Calculated properties

Nb2Ni (Fmmm) (Fmm2 order) was studied in HSE06, where its theoretical bandgap energy equals 0.00 eV.

C6H3F5O3Se (P-1, No. 2) (at 0.5 GPa) was studied in r2SCAN+D3(BJ), where its theoretical bandgap energy equals 3.79 eV.

Within PBEsol+DMFT, MoVTaZrS8 (Pmm2, No. 25) is found to have a theoretical bandgap energy of 0.00 eV.

Within PBEsol+U, ZrGd3O (P-4m2, No. 115) is found to have a theoretical bandgap energy of 0.00 eV.

Ag2CaGeS4 (I-42m, No. 121) was studied in HSE06, where its theoretical bandgap energy equals 1.09 eV.

Y4STe5 (C2/m, No. 12) was studied in HSE06, where its theoretical bandgap energy equals 0.00 eV.

Within HSE06, Mo3Al2 (P4/mbm) is found to have a theoretical bandgap energy of 0.00 eV.

Within HSE06, Cr4TiHf (Pmma, No. 51) (uniaxially strained by -4.5% along [100], zero transverse strain) is found to have a theoretical bandgap energy of 0.00 eV.

Zr2PdMn3Al2 (P3m1) (no spin) was studied in HSE06, where its theoretical bandgap energy equals 0.00 eV.

GeSi5 (P3m1) (on the lattice of SnSi5) was studied in PBEsol, where its theoretical bandgap energy equals 0.38 eV.

Within HSE06, Zn6S3Se2Te (R3m) is found to have a theoretical bandgap energy of 1.26 eV.

CuSr2N2O8 (C2/m, No. 12) was studied in HSE06 (remark: doubtful: two programs disagree under PBEsol), where its theoretical bandgap energy equals 3.21 eV.

high quartz (silicon(IV) oxide) (uniaxially strained by +2.4% along [0001], zero transverse strain) was studied in evGW@r2SCAN, where its theoretical bandgap energy equals 9.63 eV. Experimentally, unstrained SiO2 (P3221) has an optical gap of 9.65 eV (low-loss EELS onset).

Within MVS, In2ZnGeO6 (R3, No. 146) (uniaxially strained by -2.4% along [0001], zero transverse strain) is found to have a theoretical bandgap energy of 2.69 eV.

Within LDA, Au5PS4Cl2 (Cm, No. 8) (cell parameters taken from Ag5PS4Cl2) is found to have a theoretical bandgap energy of 0.55 eV.

SbN9 (R-3) (at 2 GPa) was studied in r2SCAN+rVV10, where its theoretical bandgap energy equals 2.94 eV.

SnAl4SiTe2 (I-4, No. 82) was studied in TASK, where its theoretical bandgap energy equals 1.76 eV.

Within GW (G0W0 from PBE), Sr4Te3S (Pm-3m) is found to have a theoretical bandgap energy of 2.84 eV.

AlIn4P2Sb3 (C2, No. 5) ([001], [010] shear strain component = +5.4%) was studied in PBEsol, where its theoretical bandgap energy equals 0.25 eV.

Within r²SCAN, Au6TiY (Pmm2, No. 25) is found to have a theoretical bandgap energy of 0.00 eV.

Within WC, BaSrTi2Sn4O12 (I4mm) is found to have a theoretical bandgap energy of 1.27 eV.

AgF2H (R-3m, No. 166) ((0001)-plane biaxial strain: +1%) was studied in HSE06, where its theoretical bandgap energy equals 3.49 eV.

C7H7ClO4 (P-1) was studied in HSE06+D3(BJ), where its theoretical bandgap energy equals 3.79 eV.

C4Cl3CoO4Si (R3) was studied in r2SCAN+rVV10+SOC, where its theoretical bandgap energy equals 4.07 eV.

CuCo3 (P63/mmc, No. 194) was studied in TPSS, where its theoretical bandgap energy equals 0.00 eV.

Within HSE06, Nb2S2SeTe (Pm, No. 6) is found to have a theoretical bandgap energy of 0.00 eV.

Within evGW0@r2SCAN, BiScO4 (Cmmm, No. 65) (under biaxial strain of +1% in the (010) plane, other dimensions fixed) is found to have a theoretical bandgap energy of 1.83 eV.

Within HSE06, NiInLi2F8 (Cmmm, No. 65) is found to have a theoretical bandgap energy of 3.12 eV.

LiAgBa2Te2F2 (P-4m2, No. 115) was studied in mBEEF, where its theoretical bandgap energy equals 2.55 eV.

Within MS0, ScRhH6 (R-3m) (on the lattice of YRhH6) is found to have a theoretical bandgap energy of 0.96 eV.

Within r2SCANh, barium zinc oxide (P3121, No. 152) (-1% strain applied along the [0001] axis) is found to have a theoretical bandgap energy of 3.73 eV.

TiSr3SiO7 (I4mm, No. 107) was studied in HSEsol, where its theoretical bandgap energy equals 3.24 eV.